Calculated properties

According to DFT-PBEsol, a film, in (10-11) orientation, of iron monostannide (≈8 Å thick, Sn → Pb substitution at the outermost Sn sites) has a total magnetic moment per atom of 1.05 μB/atom.

According to DFT-HSE06, the (11-20) face of rhombohedral CoNi3 (space group R-3m) (7.3 Å thin film) has a total magnetic moment per atom of 1.12 μB/atom.

At the HSE12 level, the (101) surface of EuZnSbF (space group P4/nmm) (7.7 Å film) shows a total magnetic moment per atom of 1.75 μB/atom.

At the HISS level, the (11-20) face of hexagonal perovskite rubidium cobalt trichloride (13.8 Å thin film) shows a total magnetic moment per atom of 0.60 μB/atom.

At the r2SCAN+rVV10 level, monoclinic Fe2PtNi4 (space group Cm) shows a total magnetic moment per atom of 1.33 μB/atom.

According to DFT-PBEsol, trigonal Ba2CaRuFe2O9 (space group P-3m1) has a total magnetic moment per atom of 0.66 μB/atom.

According to DFT-PBEsol, trigonal RbGeVCl6 (space group P312) has a total magnetic moment per atom of 0.22 μB/atom.

At the DFT-HSE06 level, a film, in (10-10) orientation, of Ti2ZnN (≈13 Å thick, Ti → Cr substitution at the outermost Ti sites) shows a total magnetic moment per atom of 0.36 μB/atom.

According to SCAN, Fe12CoNiPt2 (space group I4/mmm) has a total magnetic moment per atom of 2.39 μB/atom.

At the DFT-HSE06 level, the (110) face of tetragonal Mn2FeAl3 (space group P4/mmm) (4.0 Å thin film) shows a total magnetic moment per atom of 1.65 μB/atom.

According to DFT-r2SCAN, a film, in (100) orientation, of CaNi2Ga2 (≈8 Å thick, Ca → Eu substitution at the outermost Ca sites) has a total magnetic moment per atom of 0.72 μB/atom.

According to PBEsol+SOC, the (110) surface of Zr2FeIn (space group P4/mmm) (6.7 Å film) (remark: doubtful) has a total magnetic moment per atom of 0.05 μB/atom.

According to MS-PBEl, the (10-10) surface of Ti2Co3Ga (space group P-3m1) (10.6 Å film) has a total magnetic moment per atom of 0.39 μB/atom.

According to HISS, the (100) surface of Cd4MnS4Se (space group I-4) (9.2 Å film) has a total magnetic moment per atom of 0.50 μB/atom.

At the DFT-PBEsol level, the (11-20) face of rhombohedral IrCo2NiGa4 (space group R-3m) (8.2 Å thin film) shows a total magnetic moment per atom of 0.00 μB/atom.

According to DFT-PBEsol, a film, in (010) orientation, of TiVO4 (~8 Å slab cut parallel to the {100} planes of the tetragonal parent structure) has a total magnetic moment per atom of 0.11 μB/atom.

At the DFT-r2SCAN level, trigonal U4ReOsAl6 (space group P-3m1) shows a total magnetic moment per atom of 0.90 μB/atom.

At the DFT-PBEsol level, a film, in (010) orientation, of Sc2NiAs (thickness ≈ 9 Å, indices referred to the ordered cell, Pd substituted for the outermost Ni) shows a total magnetic moment per atom of 0.08 μB/atom.

At the DFT-PBEsol level, the (110) surface of Heusler TiCo2Al (space group Fm-3m) (8.1 Å film) shows a total magnetic moment per atom of 0.00 μB/atom.

At the DFT-r2SCAN level, ErCo2Ge2 (space group I4/mmm) shows a total magnetic moment per atom of 0.52 μB/atom. In the lab, it shows a saturation moment per atom of 1.6 μB (in a saturating field, in the basal plane, 1.85 K, SQUID magnetisation isotherm).

At the DFT-PBEsol level, the (001) face of monoclinic NaRuBi2O6 (space group P21/c) (16.0 Å thin film) (remark: not the ground state; doubtful: two programs disagree under PBEsol) shows a total magnetic moment per atom of 0.27 μB/atom.

According to DFT (LDA), LaPu2B6C3 (space group R-3m) (remark: not the ground state) has a total magnetic moment per atom of 0.75 μB/atom.

At the WC level, rhombohedral PdNiCu2 (space group R-3m) shows a total magnetic moment per atom of 0.00 μB/atom.

At the DFT-HSE06 level, tetragonal YFe4As2 (space group P42/mnm) shows a total magnetic moment per atom of 1.51 μB/atom.